Simulation summary

With DFT-PBE, we obtain for zinc-blende SiGe (F-43m) a density of 3.785 g/cm³, a mean distance to the nearest neighbour of 2.430 Å, a lattice constant a of 5.612 Å and a mean distance from the Si site to its 4 nearest neighbours of 2.430 Å.

With DFT-PBE, we obtain for NbSi (Cmmm) a density of 6.339 g/cm³, a mean distance to the nearest neighbour of 2.600 Å, a lattice constant a of 3.556 Å, a lattice constant b of 4.700 Å, a lattice constant c of 3.793 Å and a mean distance from the Nb site to its 12 nearest neighbours of 2.855 Å.

With DFT-PBEsol, we obtain for BiHgMg (F-43m, cubic) a density of 8.645 g/cm³, a mean distance to the nearest neighbour of 3.002 Å, a lattice constant a of 6.934 Å and a mean distance from the Hg site to its 8 nearest neighbours of 3.002 Å.

Calculations on Y2Ge2O5 (P-3m1, trigonal) with rVV10 yield a density of 4.934 g/cm³, a mean distance to the nearest neighbour of 2.317 Å, a lattice constant a of 3.499 Å, a lattice constant c of 12.79 Å and a mean distance from the Y site to its 3 nearest neighbours of 2.161 Å.

With DFT-PBEsol, we obtain for Na2FI (R-3m, rhombohedral) a density of 3.620 g/cm³, a mean distance to the nearest neighbour of 2.700 Å, a lattice constant a of 3.956 Å, a lattice constant c of 19.48 Å and a mean distance from the I site to its 6 nearest neighbours of 3.073 Å.

Experimentally, unstrained CuAu (tetra-auricupride, P4/mmm) has a density of 15.03 g/cm³. With DFT-PBE, we obtain for L10 CuAu (P4/mmm, tetragonal) ((001)-plane biaxial strain: -2%) a density of 14.53 g/cm³, a mean distance to the nearest neighbour of 2.727 Å and a shortest distance from Cu to its first shell of neighbours of 2.727 Å.

Calculations on HgCd3STe3 (Imm2, orthorhombic) with DFT (LDA) yield a density of 6.511 g/cm³, a mean distance to the nearest neighbour of 2.621 Å, a lattice constant a of 8.815 Å, a lattice constant b of 8.840 Å and a lattice constant c of 12.47 Å.

As measured, ScN (Fm-3m) has a density of 4.298 g/cm³ (X-ray) and a = 4.502 Å (rocksalt). Calculations on rock-salt ScN (Fm-3m) with DFT-PBE yield a density of 4.266 g/cm³, a mean distance to the nearest neighbour of 2.256 Å, a lattice constant a of 4.511 Å and a mean distance from the Sc site to its 6 nearest neighbours of 2.256 Å.

With DFT-PBE, we obtain for Sc2GeSnO6 (R3, rhombohedral) a density of 4.889 g/cm³, a mean distance to the nearest neighbour of 2.091 Å, a lattice constant a of 5.474 Å, a lattice constant c of 14.81 Å and a mean distance from the Ge site to its 3 nearest neighbours of 2.203 Å.

Calculations on SiSn (R-3m) with DFT-PBEsol yield a density of 4.582 g/cm³, a mean distance to the nearest neighbour of 2.540 Å, a lattice constant a of 4.185 Å, a lattice constant c of 42.10 Å and a mean distance from the Sn site to its 4 nearest neighbours of 2.711 Å.

Calculations on MoW6Co (P-6m2) with DFT-PBEsol yield a density of 17.12 g/cm³, a mean distance to the nearest neighbour of 2.705 Å, a lattice constant a of 5.477 Å, a lattice constant c of 4.696 Å and a mean distance from the W site to its 12 nearest neighbours of 2.785 Å.

Calculations on AlPtW6 (Pm-3, cubic) with DFT-PBE yield a density of 17.38 g/cm³, a mean distance to the nearest neighbour of 2.559 Å, a lattice constant a of 5.021 Å and a mean distance from the W site to its 14 nearest neighbours of 2.918 Å.

Calculations on Fe3Pt2Pd3Ag4 (P2/m) with DFT-PBEsol (remark: not the ground state) yield a density of 12.27 g/cm³, a mean distance to the nearest neighbour of 2.678 Å, a lattice constant a of 5.576 Å, a lattice constant b of 3.803 Å, a lattice constant c of 8.652 Å and a β of the conventional cell of 105.2 °.

Calculations on TiGa2SrO6 (R32, rhombohedral) with DFT (r2SCAN) yield a density of 5.586 g/cm³, a mean distance to the nearest neighbour of 1.933 Å, a lattice constant a of 5.353 Å, a lattice constant c of 13.33 Å and a mean distance from the Ga site to its 6 nearest neighbours of 1.997 Å.

With DFT-PBEsol, we obtain for Hf4Ti4CN7 (Amm2, orthorhombic) a density of 9.953 g/cm³, a mean distance to the nearest neighbour of 2.157 Å, a lattice constant a of 4.389 Å, a lattice constant b of 8.786 Å, a lattice constant c of 8.787 Å and a mean distance from the Hf site to its 6 nearest neighbours of 2.204 Å.

With DFT-PBEsol, we obtain for Pb2AsNbO6 (Pmm2, orthorhombic) a density of 7.815 g/cm³, a mean distance to the nearest neighbour of 1.997 Å, a lattice constant a of 4.026 Å, a lattice constant b of 8.116 Å, a lattice constant c of 4.410 Å and a mean distance from the Nb site to its 5 nearest neighbours of 1.959 Å.

Calculations on InGaAsN (R3m, rhombohedral) with DFT-PBE yield a density of 5.737 g/cm³, a mean distance to the nearest neighbour of 2.276 Å, a lattice constant a of 3.716 Å, a lattice constant c of 19.85 Å and a mean distance from the N site to its 4 nearest neighbours of 2.194 Å.

With DFT-PBEsol, we obtain for ReMoO6 (P4mm) a density of 5.814 g/cm³, a mean distance to the nearest neighbour of 1.841 Å, a lattice constant a of 5.330 Å, a lattice constant c of 3.802 Å and a mean distance from the Re site to its 5 nearest neighbours of 1.863 Å.

Calculations on Hg3Pb2S5 (I-4m2, tetragonal) with DFT-PBEsol yield a density of 6.794 g/cm³, a mean distance to the nearest neighbour of 2.633 Å, a lattice constant a of 4.273 Å, a lattice constant c of 31.50 Å and a mean distance from the S site to its 4 nearest neighbours of 2.659 Å.

When SiSSe (phase not stated) is measured, the density is 2.67 g/cm³ (orthorhombic, shock-synthesised, X-ray density). Calculations on SiSSe (I212121) with DFT-PBE yield a density of 3.041 g/cm³, a mean distance to the nearest neighbour of 2.209 Å, a lattice constant a of 5.697 Å, a lattice constant b of 5.939 Å, a lattice constant c of 8.981 Å and a mean distance from the Si site to its 4 nearest neighbours of 2.232 Å.

With DFT-PBE, we obtain for PbB2SnO6 (R-3, rhombohedral) a density of 5.865 g/cm³, a mean distance to the nearest neighbour of 1.578 Å, a lattice constant a of 5.027 Å, a lattice constant c of 17.21 Å and a mean distance from the Sn site to its 6 nearest neighbours of 2.087 Å.

With DFT-PBEsol, we obtain for HfSi3O8 (Cmmm, orthorhombic) a density of 6.028 g/cm³, a mean distance to the nearest neighbour of 1.813 Å, a lattice constant a of 6.032 Å, a lattice constant b of 6.270 Å, a lattice constant c of 5.693 Å and a mean distance from the Si site to its 6 nearest neighbours of 1.818 Å.

With DFT-PBEsol, we obtain for NbScCa2O6 (I4/m, tetragonal) a density of 4.274 g/cm³, a mean distance to the nearest neighbour of 2.074 Å, a lattice constant a of 5.514 Å, a lattice constant c of 8.027 Å and a mean distance from the Nb site to its 6 nearest neighbours of 1.975 Å.

Measurements on TiS2 (P-3m1) find a density of 3.22 g/cm³ (approximate) and a = 3.407, c = 5.695 Å (1T, CdI2-type). Calculations on TiS2 (titanium disulphide) (P-3m1, trigonal) with PBE+D3(BJ) yield a density of 3.459 g/cm³, a mean distance to the nearest neighbour of 2.408 Å, a lattice constant a of 3.356 Å, a lattice constant c of 5.513 Å and a mean distance from the Ti site to its 6 nearest neighbours of 2.408 Å.